Simulation summary

InGa2P3 (Cm) | GW (G₀W₀@PBE) | calculated energy gap: 1.82 eV
R8 germanium, +2.4% biaxial strain in the (0001) plane, other dimensions held | DFT (PBE) | elastic strain energy: 10.54 meV/atom | mean in-plane stress (negative in compression): 3.071 GPa
Mg2SnBr6, sheet | HSE06@PBE | E_vac − E_CBM: 3.18 eV
tetragonal germania, +2% biaxial strain in the (001) plane | DFT (PBEsol) | cell volume per atom: 9.8 Å3/atom; vs experimental value: unstrained GeO2 (P42/mnm): volume = 9.26 Å³/atom (diffraction)
Ir2CoAl3 (No. 12), -2.4% uniaxial strain along [010] | DFT (PBEsol) | cell volume per atom: 12.7 Å3/atom
Pb3ZrTi2O9 (No. 164) | DFT (PBE) | formation enthalpy: -2.36 eV/atom
ordered Rb0.5Li0.5TaO3 (No. 225), at 2.5 GPa | DFT (PBEsol) | cell volume per atom: 12.5 Å3/atom
Ta6BSi2 (No. 189) | SevenNet-l3i5 (machine-learned potential) | C44: 107.0 GPa | νH: 0.313 | polycrystalline longitudinal sound velocity: 4.969 km/s | isotropic aggregate VS: 2.592 km/s | ΘD (elastic): 344.8 K
Hf2ZrVSi4 (No. 25) | PET-MAD-S 1.6 (machine-learned potential) | cell volume per atom: 16.7 Å3/atom
zinc-blende lithium chloride | GW (G₀W₀@LDA) | calculated energy gap: 8.82 eV; vs experimental value: LiCl (Fm-3m): optical gap = 8.6 eV (lowest absorption peak)
TiWPS (No. 187) | DFT (PBEsol) | electronic density of states near the Fermi level (within about 0.2 eV): 0.730 states/eV per atom
scandia (Sc2O3) (No. 12) | DFT (PBE) | cell volume per atom: 13.2 Å3/atom; vs experimental value: Sc2O3 (Ia-3): volume = 11.80 Å³/atom (diffraction)
AuCuO (No. 67), at 1.5 GPa | HSE06 hybrid DFT | calculated energy gap: 1.39 eV
HfS2, sheet | MS2 | E_vac − E_CBM: 5.13 eV
Mn4Te3Se (Pm-3m), on the lattice of Ca4Te3Se | DFT-LDA | magnetization M: 2.49 μ_B/atom
Ag3Cu3Sn2 (No. 38), +1% uniaxial strain along [010] | DFT (PBE) | electronic density of states near the Fermi level (within about 0.4 eV): 0.265 states/eV per atom | elastic strain energy: 0.280 meV/atom | σ_uniaxial (tensile > 0): 0.571 GPa
Sc2H3Br3 (No. 155) | PBE+D3(BJ) (remark: without LO-TO splitting) | maximum zone-center phonon frequency (no LO-TO splitting): 1478 cm^-1
Cu2CdTiTe4 (No. 121), -0.5% uniaxial strain along [110] | DFT (PBE) | elastic strain energy: 0.101 meV/atom | σ_uniaxial (tensile > 0): -0.199 GPa
GeV3C3Sn (No. 25), at 2 GPa | DFT (PBEsol) | cell volume per atom: 14.1 Å3/atom
LaPb2TaO6 (No. 146) | DFT (PBE) | cell volume per atom: 16.2 Å3/atom
GeSi2 (No. 15), -1.2% biaxial strain in the (001) plane | Tersoff (force field) | cell volume per atom: 20.5 Å3/atom
zinc-blende ZnTe | DFT (PBEsol) | K0: 50 GPa; vs experimental value: bulk modulus = 51 GPa (cubic ZnS type, mean cation polyhedral modulus, equals crystal's by symmetry)
Sc2ZrAs2Se2 (No. 47) | DFT (PBEsol) | formation enthalpy: -1.28 eV/atom
BaCu2PI (No. 107) | PET-OMat-S+D3(BJ) (machine-learned potential) | lowest q = 0 optical phonon frequency ν_opt (minus sign if imaginary): 34.07 cm^-1